First-principles data

FeHf$_{2}$In (space group P4/mmm) | PET-OMat-S (machine-learned potential) | lowest optical phonon at the zone centre (negative if imaginary): 58.13 cm⁻¹
C$_{5}$Hf$_{3}$MoV (space group Cm), at the lattice parameters of Ti$_{3}$VMoC$_{5}$ | r2SCAN+SOC | calculated band gap: 0.00 eV
Co$_{5}$Ir (space group P$\bar{6}$2m) | r2SCAN-L | net magnetic moment: 1.48 μB per atom
ZrCo4Cu (space group F-43m), spins tetrahedral | r²SCAN (remark: doubtful) | energy relative to the parallel start: 236.7 meV per Co atom
CrGe2 (space group P6222), on the lattice of CrSi2 | HSE06 | calculated band gap: 1.31 eV
LiCoCl3 (space group Cmc21), spins ferromagnetic | rev-vdW-DF2 | formation energy: -1.18 eV per atom
Ge$_{2}$In$_{2}$O$_{7}$ (space group Fd$\bar{3}$m), -1.2% [110] uniaxial strain | r²SCAN | volume: 10.5 Å³ per atom [lab value: unstrained Ge2In2O7 (C2/m): volume = 12.54 Å³/atom (diffraction)]
MnO$_{2}$ (space group Pnnm) | GGA-PBEsol | calculated band gap: 0.00 eV [lab value: MnO2 (β, P42/mnm): band gap = 0.26 eV]
Mg$_{5}$Zr$_{3}$ (space group I4/mmm) | MACE-MPA-0 (machine-learned potential) (remark: without LO-TO splitting) | highest zone-center phonon frequency: 240 cm⁻¹
Al$_{2}$P$_{2}$Sr (space group P6$_{3}$/mmc) | GGA-PBEsol | volume: 22.4 Å³ per atom
C$_{2}$Si$_{2}$U$_{3}$ (space group I4/mmm) | SevenNet-l3i5 (machine-learned potential) | volume: 16.0 Å³ per atom
AuGaNb (space group P6$_{3}$/mmc) | PET-MAD-S 1.6 (machine-learned potential) | shear modulus (Hill average): 66.79 GPa | Young's modulus (Hill average): 177.7 GPa | elastic constant C11: 271.7 GPa | elastic constant C12: 158.7 GPa | elastic constant C13: 113.0 GPa | elastic constant C33: 261.4 GPa